DFT results

Q: What does HSE06@PBE give for Ge4SOSeTe (Pm)?
A: The computed bandgap is 0.85 eV.

Q: What does DFT-r2SCAN give for a slab cut parallel to the (010) plane of sodium superoxide (NaO2) (thickness of about 8 Å, with substitution of the outermost O by N)?
A: The computed bandgap is 0.00 eV.

Task: estimate the DFT-r2SCAN result for Sr3CdGe4Si (Cm).
Answer: computed bandgap 0.00 eV

Q: What does DFT (LDA) give for ordered Sn0.25Si0.25Ge0.5 (Pm)?
A: The computed bandgap is 0.00 eV.

Q: What does DFT-r2SCAN give for the (010) facet of monoclinic KO3Cl (8.4 Å thick layer)?
A: The computed bandgap is 5.73 eV.
When bulk KO3Cl (P21/m) is measured, the band gap is 8.0 eV (reflection and photoemission yield spectra).

Task: estimate the DFT-HSE06 result for a sheet of ThTe3 (P21/m) (2 layers).
Answer: computed bandgap 1.26 eV

Q: What does DFT-HSE06 give for the (11-20) surface of TiSiC2 (P3m1) (6.4 Å film)?
A: The computed bandgap is 1.70 eV.

Q: What does DFT-PBEsol give for the (110) facet of CdPdO2 (Pmna) (7.0 Å thick layer)?
A: The computed bandgap is 0.37 eV.

Task: estimate the HSE06@PBE result for the (11-20) facet of GaInO3 (R3c) (7.9 Å thick layer).
Answer: computed bandgap 2.83 eV
Experimentally, bulk GaInO3 (β-Ga2O3 type, C2/m) has a band gap of 3.3 eV (approximate).

Task: estimate the PBE0@PBE result for the (11-20) surface of YAlN2 (P3m1) (5.2 Å film).
Answer: computed bandgap 3.11 eV

Task: estimate the DFT-HSE06 result for the (11-20) facet of ordered Cd0.4Zn0.6S0.6Se0.4 (R3m) (8.0 Å thick layer).
Answer: computed bandgap 3.08 eV

Task: estimate the DFT-PBEsol result for a sheet of CoNiO4 (P2/m) (2 layers).
Answer: computed bandgap 0.00 eV

Q: What does HSE06@PBE give for ordered WSe1.5S0.5 (Cm)?
A: The computed bandgap is 1.45 eV.

Task: estimate the PW91 result for the (10-10) facet of PtSeTe (P-3m1) (17.0 Å thick layer).
Answer: computed bandgap 0.00 eV

Task: estimate the PBE+D3 result for Te2Se (P1).
Answer: computed bandgap 0.37 eV

Q: What does PBE+D2 give for the (10-10) facet of hexagonal lithium iodide (7.9 Å thick layer)?
A: The computed bandgap is 4.47 eV.
In the lab, LiI (P63mc) shows an optical gap of 6.12 eV (film, exciton spectrum).